Computed values

1. LaYO3 (P3m1), -3.6% biaxial strain in the (11-20) plane: B3LYP calculated bandgap 5.8 eV
2. B2 AuCd, (001) plane strained biaxially by +1.6%: DFT (PBEsol) calculated bandgap 0.0 eV
3. AlLa₂O₆Sc (R3̄), (0001) plane strained biaxially by +0.8%: HSEsol calculated bandgap 6.2 eV
4. WSn2S3Se3 (P3m1): DFT-LDA calculated bandgap 0.0 eV
5. As₅PV₆ (P6̄2m), at 6 GPa: DFT (PBEsol) calculated bandgap 0.0 eV
6. GaN (gallium(III) nitride), +2% biaxial (0001) strain at constant perpendicular cell length: AM05 calculated bandgap 1.6 eV; vs experiment: unstrained GaN (wurtzite, P63mc): band gap = 3.5 eV
7. LiTaO₃ (lithium metatantalate) (P4/mbm): HSE06@PBE calculated bandgap 4.2 eV; vs experiment: LiTaO3 (R3c): band gap = 4.7 eV
8. Mg3PAs (Pmm2), +3% biaxial strain in the (001) plane: GW (G₀W₀@PBE) calculated bandgap 1.8 eV